At the DFT-r2SCAN level, PdPtZn in Pm shows a Re(ε) at 633 nm of -10 and an imaginary part of the dielectric function at 633 nm of 19.

At the GW (G0W0 from r²SCAN) level, Zn(OH)2 in P212121 shows a calculated direct band gap of 6.17 eV, a quasiparticle weight at the valence band maximum of 0.79, a quasiparticle renormalization factor Z at the CBM of 0.86, a calculated energy gap including spin-orbit interaction of 6.16 eV and a calculated lowest direct energy gap with spin–orbit effects of 6.16 eV.

According to r²SCAN+U shifted to the HSE06 gap, PbMgMn2F8 in Cmmm has a RI at 589 nm (along a) of 1.57, a refractive index for 589 nm light polarised parallel to the b-axis of 1.58 and a c-axis refractive index at 589 nm of 1.60.

At the r²SCAN+rVV10 level, C20H26N4 in P-1 shows a formation energy from the elements of -0.05 eV per atom.

According to DFT-r2SCAN, BaCu2In in P63/mmc has a ħω_p of 4.75 eV, an rms band velocity at the Fermi level of 6.31 ×10⁵ m/s, an electrical resistivity times electron MFP of 15.8 ×10⁻¹⁶ Ω m², a minimum unscreened plasma frequency of 2.18 eV, a largest principal plasma frequency of 5.61 eV and a best-axis ρλ of 11.9 ×10⁻¹⁶ Ω m².

At the r²SCAN shifted to the HSE06 gap level, KAgPtF6 in P-31c shows a long-wavelength limit of the optical refractive index n∞ of 1.71, an ion-clamped dielectric constant of 2.91, a refractive index at a wavelength of 589 nm of 1.75, a long-wavelength birefringence of 0.042, a birefringence (λ = 589 nm) of 0.048 and an Abbe number Vd of 23.

According to r²SCAN + SOC, ZnSn2O5 in Cmcm has a r²SCAN energy gap with spin-orbit interaction of 1.63 eV.

According to r²SCAN+rVV10, NaBi in P4/mmm (remark: metallic, and in good metals electrons carry most of the heat) has an electron thermal conductivity at 300 K via the Wiedemann–Franz relation (PBEsol including spin–orbit interaction) of 33 W m⁻¹ K⁻¹, a K/G of 2.17, a longitudinal elastic wave velocity (vl) of 2.82 km/s, a transverse speed of sound of 1.50 km/s, an average acoustic velocity of 1.68 km/s, a Debye characteristic temperature of 165 K and an amorphous limit of the lattice thermal conductivity of 0.35 W m⁻¹ K⁻¹. Measurements on it find a Debye temperature of 140 K (tetragonal, calorimetric, low-temperature heat capacity).

At the DFT-r2SCAN level, La2Zn3 in Fdd2 shows an atomic volume of 23.8 A^3/atom.

At the DFT-r2SCAN level, Mn2CoZnN in P4/mmm shows a d(log moment)/d(log volume) of 0.53 and a bulk modulus B of 164 GPa.

At the DFT-r2SCAN level, Ta4Fe4Si7 in I4/mmm shows a density of states at the Fermi level of 0.45 per eV per atom.

According to DFT-r2SCAN, Ca2Pt2InGe3 in Cm has a shear modulus of elasticity of 33.7 GPa, a modulus of elasticity of 86.8 GPa, a Poisson's coefficient ν of 0.29, a crystallographic density Dx of 8.35 g/cm3, a bulk modulus B of 58.1 GPa and an AU of 1.7.